First-principles data

ZrSe<sub>3</sub> in Cmcm, orthorhombic, pressurized to 3 GPa; r2SCAN+D3(BJ); theoretical E<sub>gap</sub>: 0.18 eV [measured: ZrSe3 (P21/m): optical gap 1.1 eV (for indirect transitions, at room temperature, from a Tauc plot of absorption, on a single crystal)]
HgCs<sub>2</sub>Se<sub>2</sub> in C2/m, monoclinic; r2SCAN0; theoretical E<sub>gap</sub>: 3.41 eV [measured: HgCs2Se2 (Pbam): optical gap 2.9 eV (powder, diffuse reflectance onset)]
CuNb<sub>3</sub> in Pm-3n, cubic, constrained to the Nb<sub>3</sub>Au lattice; hybrid DFT (HSE06); theoretical E<sub>gap</sub>: 0.00 eV
ZrCa<sub>2</sub>S<sub>2</sub>Se<sub>2</sub> in I4/mmm, tetragonal; DFT (r2SCAN); theoretical E<sub>gap</sub>: 0.20 eV